monoclinic GeTe₂O₈ (space group C2/m) by vdW-DF3-opt2 → formation energy from the elements -0.96 eV per atom
Ba2ThTe4 (space group Pbam), (201) surface by r²SCAN+rVV10 → ionization energy 4.63 eV
cubic CeNiPb (space group F-43m) by r²SCAN → net magnetic moment μ 0.00 μB/atom
KCu4S3 (space group P4/mmm), (001) surface by r²SCAN → surface energy σ 0.37 J m-2
KDyF4 (space group P4/mmm) by r²SCAN → compression modulus 73 GPa
trigonal CaNb₂O₆ (space group P-3) by r²SCAN+U → density ρ 4.46 g/cm³, ΔE vs. competing phases 36 meV per atom [observed: CaNb2O6 (Pbcn): density 4.72 g/cm³]
hexagonal VS (space group P6₃/mmc) by Boltzmann equation in the hybrid HSE06 → ratio of coherences' conductivity κ_C to total lattice thermal conductivity at room temperature (Boltzmann equation, HSE06) 0.68 %, mean frequency-normalised phonon linewidth at room temperature from HSE06 Boltzmann transport 0.74 %
tetragonal RbBa₂Bi₂O₇ (space group I4/mmm) by r²SCAN → formation energy from the elements -1.88 eV per atom
cubic Mn₃ScO₆ (space group Ia-3) by HSE06, on the structure from r²SCAN, of the electrons alone, at long wavelengths → n 2.235, birefringence magnitude 0.000
orthorhombic CsZnAuTe₂ (space group Cmme) by DD-RSH-CAM with spin-orbit coupling → theoretical excess of the smallest direct bandgap over the fundamental bandgap at the DD-RSH-CAM level 0.48 eV
tetragonal AgAlGe₂As₄ (space group I-4) by r²SCAN → shear modulus μ 36 GPa, Young's modulus of elasticity 91 GPa
tetragonal Mg₃Ga₂Te₄ (space group I4₁/amd) by HSE06 → theoretical lowest direct bandgap 0.66 eV, theoretical SOC-corrected band gap 0.64 eV
tetragonal BiOI, wavelength: 430, thickness: 400, diameter: 20, bias: 0.8, gap: HSE06, bands: semilocal by AMSET (on r²SCAN's bands) → μ_e in the photodiode 31.1 cm²/(V s), hole drift mobility in the photodiode 6.7 cm²/(V s)
In4Bi3 (space group P21/m) by r²SCAN, intrinsic part, bands filled at 300 K → collinear spin Hall conductivity from r2SCAN with spins parallel to the spin current 184 ħ/e S/cm, spin Hall conductivity (r2SCAN) 612 ħ/e S/cm
tetragonal ZnSi₂CN₂ (space group I-4m2) by r²SCAN → shear modulus μ 145 GPa, Young's modulus of elasticity 357 GPa
4H-Ge by r²SCAN → atomic volume 22.9 Å³ per atom [observed: Ge (Fd-3m): volume 22.64 Å³/atom (298 K, diffraction)]
orthorhombic K₂BaO (space group Cmcm) by r²SCAN → density ρ 1.93 g/cm³, cohesive energy per atom 2.95 eV per atom
K4Zn7Sn6Sb10 (space group R3m) by HSE06 → theoretical lowest direct bandgap 0.55 eV, theoretical SOC-corrected band gap 0.53 eV, density ρ 5.17 g/cm³, ΔE vs. competing phases 63 meV per atom
cubic Be₄SeO₇ (space group F-43m), temperature: 300 by Boltzmann equation in r²SCAN → mean phonon thermal conductivity at room temperature calculated with the r2SCAN functional 50.4 W/mK, 300 K lattice thermal conductivity (LTC) in the lowest-κ direction from r2SCAN Boltzmann transport calculations 50.37 W/mK, anisotropy factor κ_lat(max)/κ_lat(min) at room temperature from the BTE with the r2SCAN meta-GGA 1.00, mean relative phonon linewidth at room temperature (BTE, r2SCAN) 0.52 %, fractional contribution of intermode tunnelling to κ_ph at room temperature from the phonon Boltzmann equation in r2SCAN 2.39 %
FeCo3Ga4 (space group P4/mmm) by r²SCAN → formation energy from the elements -0.14 eV per atom
monoclinic Mg₁₁HgAs₈ (space group Cc) by r²SCAN+rVV10 → formation energy from the elements -0.69 eV per atom
Ba3Mn7O10 (space group Cmcm) by r²SCAN+U → net magnetic moment μ 0.00 μB/atom
monoclinic LuOSe (space group C2/m) by r²SCAN → density ρ 8.39 g/cm³, ΔE vs. competing phases 194 meV per atom, cohesive energy per atom 5.83 eV per atom
FeBe3AlB (space group R3m) by a learned potential, on a structure that the potential relaxed and DFT didn't → MLIP-relaxed volume (no DFT relaxation) 8.21 Å³ per atom, ΔE_f with both energy and relaxation from an ML potential instead of DFT -0.230 eV per atom, MLIP energy above competing phases (MLIP-relaxed structure, no DFT relaxation) -26 meV per atom
cubic MgB₁₂ (space group Fm-3m) by r²SCAN → shear modulus μ 178 GPa, Young's modulus of elasticity 416 GPa
orthorhombic TlCuZrS₃ (space group Cmcm) by r²SCAN → net magnetic moment μ 0.00 μB/atom
Ac2Ag3Al5 (space group P4mm) by PBEsol → density ρ 6.95 g/cm³, ΔE vs. competing phases 14 meV per atom, N(E_F) 0.45 per eV per atom
rhombohedral Cu₃Si₂ (space group R-3c) by r²SCAN → net magnetic moment μ 0.00 μB/atom
cubic SbAs₃O₆ (space group P2₁3) by HSE06 → atomic volume 23.0 Å³ per atom
orthorhombic CaRuO₄ (space group Pbcn) by r²SCAN → density ρ 4.32 g/cm³, ΔE vs. competing phases 3 meV per atom, cohesive energy per atom 5.11 eV per atom
trigonal La₃Sb₂S (space group P-3m1) by r²SCAN+rVV10 → formation energy from the elements -1.80 eV per atom
cubic Na₃CrF₆ (space group Ia-3) by harmonic phonons (r²SCAN, with PBEsol+U's Born charges) → lowest zone-centre optical mode frequency calculated with r2SCAN (negative if imaginary) 97 cm⁻¹, r2SCAN maximum zone-center phonon frequency without the nonanalytic correction 539 cm⁻¹, lowest r2SCAN vibrational frequency among modes that double the unit cell (negative for an imaginary mode) 62 cm⁻¹, softest unstable phonon frequency calculated with the r2SCAN functional (negative, or 0 if there is none) 0 cm⁻¹, maximum phonon frequency (r2SCAN) 588 cm⁻¹, average phonon frequency (r2SCAN) 274 cm⁻¹